DFT results

tetragonal ScP2S4I in P4/mmm was studied in PET-MAD-S 1.6 (machine-learned potential), where its frequency of the lowest Γ-point optical mode (negative values denote imaginary frequencies) equals -168.9 cm^-1.
Experiment gives Cu2ZnSnS4 (I-4) a volume of 20.02 Å³/atom (293 K, diffraction). Within LDA, Cu2ZnSnS4 in I-4 is found to have a volume per atom of 18.9 Å^3/atom.
trigonal InCuNi2Sb in P3m1 was studied in PBE (remark: doubtful: it includes the strain energy of another functional's geometry), where its ΔEf equals -0.08 eV per atom.
Within PBEsol, hexagonal MoWS4 in P-6m2 (remark: doubtful: it includes the strain energy of another functional's geometry) is found to have a ΔEf of -0.96 eV per atom.
monoclinic Bi2AuMg4Sb3 in Pm was studied in PBE, where its volume per atom equals 30.9 Å^3/atom.
As measured, unstrained Fe1.5Co1.5Si (alloy, Fm-3m) has a saturation moment per atom of 1.405 μB (1.8 K, SQUID magnetometry). rhombohedral Co3Fe3Si2 in R3m (-4.5% equibiaxial strain in (0001), other strain components zero) was studied in PBEsol, where its magnetic moment per atom equals 1.25 μB/atom.
Measurements on unstrained BaO2 (I4/mmm) find a volume of 16.33 Å³/atom (diffraction). CaC2-type barium dioxide (+1% [100] uniaxial strain) was studied in optB88-vdW, where its volume per atom equals 17.0 Å^3/atom.
trigonal GeSi5C6 in P31m was studied in HSE06@PBE, where its calculated lowest direct band-gap energy E_dir equals 3.279 eV.
orthorhombic Ga8PAs6Sb in Pmm2 (under biaxial strain of +2% in the (001) plane) was studied in GFN1-xTB (tight binding), where its strain energy Es equals 4.599 meV/atom and its mean in-plane stress σ∥ (positive = tensile) equals 1.488 GPa.
Within GFN1-xTB (tight binding), trigonal Ga4N3As in P3m1 (under uniaxial strain of +3% in the [1-100] direction, other dimensions fixed) is found to have a strain energy Es of 5.340 meV/atom and a σ (uniaxial, tension positive) of 3.566 GPa.
orthorhombic Sc2LuN3 in Immm (+2.4% [001] uniaxial strain) was studied in MACE-MPA-0 (machine-learned potential), where its frequency of the lowest Γ-point optical mode (negative values denote imaginary frequencies) equals 162.9 cm^-1.
rhombohedral Cu3AgO2 in R-3m was studied in PBEsol, where its calculated lowest direct band-gap energy E_dir equals 0.776 eV.